According to PBE0@PBE, cubic CsCdCl3 (Pm-3m) (+2% biaxial strain in the (001) plane) has a computed E_gap of 3.79 eV. In experiments on unstrained CsCdCl3 (P63/mmc), the optical gap is 4.75 eV (optical absorption). At the HSE06@PBE level, Hf5S6Se4 (#8) (biaxial ε_∥ = -1%, (001) plane) shows a computed E_gap of 1.20 eV. In experiments on unstrained HfS1.2Se0.8 (alloy, CdI2-type layered hexagonal, P-3m1), the band gap is 1.66 eV (300 K, optical absorption). According to HSE06, B3PAsSb (#156) has a computed E_gap of 1.11 eV. At the r2SCAN level, AlCu (P4/mmm) (+1% biaxial strain in the (110) plane) shows a computed E_gap of 0.00 eV. Experiment gives unstrained AlCu (body-centered orthorhombic) a band gap of 0 eV (metallic, no gap).